DFT (r2SCAN) run on Ag2 Al1 As1 S4 (P1) (remark: doubtful: it includes the strain energy of another functional's geometry) finished: heat of formation = -0.44 eV atom⁻¹
DFT (r2SCAN) run on C4 Mo2 Si1 Zr1 (P3m1) finished: a-axis lattice constant = 3.429 angstrom, lattice constant c = 10.13 angstrom, theoretical density = 5.784 g/cc, average nearest-neighbor distance = 1.984 angstrom
DFT (r2SCAN) run on NiAu2Ag intermetallic (Cm) finished: density of states N(E) averaged over approximately EF ± 0.4 eV = 0.796 states/eV per atom, GH = 28.88 GPa, E_VRH = 81.34 GPa, highest Γ-point phonon frequency of the simulation cell = 197.7 cm-1, ν_VRH = 0.408, longitudinal acoustic velocity (polycrystalline average) = 3.551 km s⁻¹
DFT (r2SCAN) run on indium germanide (InGe) (Fd-3m) finished: density of states N(E) averaged over approximately EF ± 0.2 eV = 0.510 states/eV per atom
DFT (PBEsol) run on scandium(III) sulfide (Sc2S3) (R-3c) finished: calculated E_gap = 1.42 eV [measured: Sc2S3 (Fddd): band gap 2.53 eV (powder, diffuse reflection spectroscopy)]
DFT (PBEsol) run on Mg6NiPtPd4 intermetallic (I4/mmm), uniaxially strained by +1.6% along [001], zero transverse strain finished: density of states N(E) averaged over approximately EF ± 0.4 eV = 0.299 states/eV per atom, strain energy = 1.652 meV atom⁻¹, uniaxial stress (tension positive) = 2.145 GPa
hybrid DFT (HSE06) run on La2Rh intermetallic (P-3m1) finished: elastic stiffness coefficient c13 = 9.20 GPa, elastic stiffness coefficient c33 = 22.60 GPa, elastic stiffness coefficient c44 = 5.94 GPa, ν_VRH = 0.282, longitudinal acoustic velocity (polycrystalline average) = 2.458 km s⁻¹, transverse sound velocity vt of the polycrystalline aggregate = 1.355 km s⁻¹
PET-OMat-S (machine-learned potential) run on calcium palladium nickel phosphide (CaPdNiP2) (I-4m2), +2.4% uniaxial deformation along [001] finished: strain energy = 3.930 meV atom⁻¹, uniaxial stress (tension positive) = 3.298 GPa
DFT (r2SCAN) run on ordered Mg0.25Zn0.75O (Cmcm) (remark: doubtful: it includes the strain energy of another functional's geometry) finished: heat of formation = -1.95 eV atom⁻¹
hybrid DFT (HSE06) run on hexagonal Gd2O3 (P-3m1), +2.25% shear strain between [1-100] and [0001] finished: min. optical phonon freq. at Γ (imag. as negative) = 103.5 cm-1
MACE-MPA-0 (machine-learned potential) run on Co1 Ge1 N2 (P6_3/mmc) (remark: doubtful: it relaxed to a cell whose proportions differ from the given one's by over 8%; without LO-TO splitting) finished: highest phonon wavenumber at q = 0 (without LO–TO splitting) = 487 cm-1
DFT (r2SCAN) run on ordered CdBeS1.5Se0.5 (R3m), uniaxially strained by -1.5% along [1-100], zero transverse strain finished: min. optical phonon freq. at Γ (imag. as negative) = 30.27 cm-1, mean clamped-ion dielectric constant = 5.482, direction-averaged n(0) = 2.341
DFT (PBEsol) run on Rb2NbSeCl5 (I4mm), at 2 GPa (remark: doubtful) finished: mean clamped-ion dielectric constant = 4.357, direction-averaged n(0) = 2.087
HISS+SOC run on C40 TaSi2 (P6422) finished: calculated E_gap = 0.00 eV [measured: band gap 0 eV (a metal, no gap)]
DFT (r2SCAN) run on In6 N1 P5 (C222) finished: me* = 0.04 mₑ
DFT (LDA) run on zinc-blende ZnSe finished: average volume per atom = 21.7 Å^3/atom [measured: volume 22.55 Å³/atom (diffraction)]
DFT (PBEsol) run on YNiZn4 intermetallic (P-6m2) finished: intrinsic resistivity at 300 K = 25.9 μΩ cm
SCAN+rVV10 run on magnesium sulfide (MgS) (Pmmn) finished: average volume per atom = 24.0 Å^3/atom [measured: MgS (Fm-3m): volume 17.61 Å³/atom (diffraction)]
DFT (PBEsol) run on calcium magnesium palladium oxide (CaMgPd2O6) (Amm2) finished: average volume per atom = 10.5 Å^3/atom
DFT (r2SCAN) run on In2PAs (R-3m) finished: theoretical density = 5.076 g/cc, average nearest-neighbor distance = 2.478 angstrom, a-axis lattice constant = 4.237 angstrom, lattice constant c = 42.36 angstrom, mean distance d_avg of the 4 nearest atoms from the In site = 2.674 angstrom
DFT (r2SCAN) run on In4AlAs3Sb2 (R3m) (remark: without LO-TO splitting) finished: highest phonon wavenumber at q = 0 (without LO–TO splitting) = 318 cm-1
hybrid DFT (HSE06) run on Ba2ZrTiN4 (P4mm), -1.2% biaxial strain in the (001) plane finished: calculated E_gap = 1.96 eV
DFT (PBEsol) run on cesium cadmium tin telluride (Cs2Cd2SnTe4) (C2/m), uniaxially strained by -3% along [100], zero transverse strain finished: calculated direct band gap = 1.482 eV
DFT (r2SCAN) run on ordered LaIn0.5Ga1.5Al2 (Amm2), +1.6% uniaxial deformation along [001] finished: a-axis lattice constant = 6.143 angstrom, lattice parameter b = 6.130 angstrom, lattice constant c = 11.35 angstrom, theoretical density = 5.512 g/cc, average nearest-neighbor distance = 2.750 angstrom, smallest first-neighbour distance of indium = 2.696 angstrom